Computed values

| compound | symmetry | case | observed | functional | remark | result |
|---|---|---|---|---|---|---|
| Mn₄Fe₂Ga₃ | #12 | double counting: fixed, bands: pbesol, kelvin: 600 | - | PBEsol+DMFT at 600 K with a fixed double counting, paramagnetic | - | paramagnetic DMFT band gap 0.0 eV; largest long-lived local moment along one axis in paramagnetic DMFT 3.09 μ_B; highest DMFT-calculated instantaneous local moment along the quantization axis 3.33 μ_B |
| Tl2CN2 | P-1 | - | - | HSE06+D3 | - | ΔE_f 0.17 eV per atom |
| (0001) RbK₂Au₃P₂ surface | #166 | - | - | r2SCAN+rVV10 | - | surface energy per unit area 0.41 J/m2 |
| Mg₃Fe₂₀B₆ | #225 | - | - | r2SCAN+DMFT at 600 K with a fixed double counting, paramagnetic | - | paramagnetic DMFT band gap 0.0 eV; highest DMFT-calculated instantaneous local moment along the quantization axis 2.05 μ_B; largest long-lived local moment along one axis in paramagnetic DMFT 1.10 μ_B |
| (022̄1) delta-Ni₂Al₃ surface | - | no spin | - | r2SCAN | - | work function 4.23 eV |
| ZrAl₂Ge | #139 | - | - | OFR2 | - | ΔE_f -0.47 eV per atom |
| TiWN₂ | #123 | - | - | r2SCAN | - | bulk modulus K 342 GPa |
| Li₈MnO₆ | #148 | - | - | G0W0@HSE06 | - | smallest same-spin direct gap from G0W0 on top of HSE06 5.44 eV; exchange splitting of the conduction band minimum from G0W0 on top of HSE06 0.00 eV; bandgap from single-shot GW on top of HSE06 5.25 eV; valence band edge spin splitting (HSE06+G0W0) 0.00 eV |
| Fe₅B₆ | #65 | - | - | r2SCAN | - | shear modulus 163 GPa; Young's modulus of elasticity 399 GPa |
| CsCl-type ZrRu | - | - | volume = 17.21 Å³/atom (diffraction) | r2SCAN | - | atomic volume 17.3 Å^3/atom |
| (101̄1) rhombohedral Cu₉S₅ surface | - | - | - | PBEsol | perhaps lowered by a distortion | surface energy per unit area 0.28 J/m2 |
| TeO₃ | #167 | - | - | diffusion Monte Carlo on cohesion (with LDA's fixed nodes) | - | DMC atomization energy per atom 3.24 eV per atom |
| Ca2Zr3O8 | C2/m | - | - | diffusion Monte Carlo on cohesion (with LDA's fixed nodes, against r2SCAN) | - | DMC correction to E_coh 0.03 eV per atom |
| AgFe2AlTe4 | I-42m | (102) surface | - | r2SCAN+rVV10 | - | surface energy per unit area 0.46 J/m2 |
| (101̄0) LaRhHg surface | #189 | - | - | r2SCAN | - | surface energy per unit area 0.86 J/m2 |
| C4H2O3Cl2 | P-1 | - | - | diffusion Monte Carlo on cohesion (with LDA's fixed nodes) | - | DMC atomization energy per atom 4.75 eV per atom |